{"formula": "Al3Pt2Y", "sg": "P-3m1", "case": "Sn at the Al position (Sn_Al), 1 out of 27", "xc": "HSE06 hybrid DFT", "density of states within about 0.4 eV of the Fermi level [states/eV per atom]": 0.297}
{"formula": "Ti6ZnBi", "sg": "P-6m2", "xc": "DFT (PBEsol)", "density of states within about 0.4 eV of the Fermi level [states/eV per atom]": 1.204}
{"formula": "Zn3Zr", "sg": "Pm-3m", "case": "neutral Zn-on-Zr antisite defect (Zn_Zr), 32-atom host supercell", "xc": "DFT-LDA", "density of states within about 0.4 eV of the Fermi level [states/eV per atom]": 0.626}
{"formula": "Nb3Ir", "sg": "Pm-3n", "case": "Lu substituting for Nb, 4.17% Lu", "xc": "r2SCAN-L", "density of states within about 0.4 eV of the Fermi level [states/eV per atom]": 0.720}
{"formula": "rock-salt iron(II) oxide", "experiment": "ordered moment 4.03 μB (for Fe, for the composition Fe₀.₉₉O, at 8 K, by neutron diffraction, on a powder)", "xc": "DFT (PBEsol)", "density of states within about 0.4 eV of the Fermi level [states/eV per atom]": 0.772, "spin polarisation near the Fermi level [%]": -81.15, "largest spin moment on one atom [μB]": 3.604}
{"formula": "InSc2MgN", "sg": "P4/mmm", "xc": "r2SCAN meta-GGA", "density of states within about 0.4 eV of the Fermi level [states/eV per atom]": 0.200}
{"formula": "Heusler AlCu2Ti", "case": "Ni at the Cu position (Ni_Cu), 1 out of 16", "xc": "r2SCAN+rVV10", "density of states within about 0.4 eV of the Fermi level [states/eV per atom]": 0.386}
{"formula": "AlIrLa", "sg": "P-62m", "case": "Ga at the Al position (Ga_Al), 16.7% Ga substitution", "xc": "rSCAN", "density of states within about 0.4 eV of the Fermi level [states/eV per atom]": 0.651}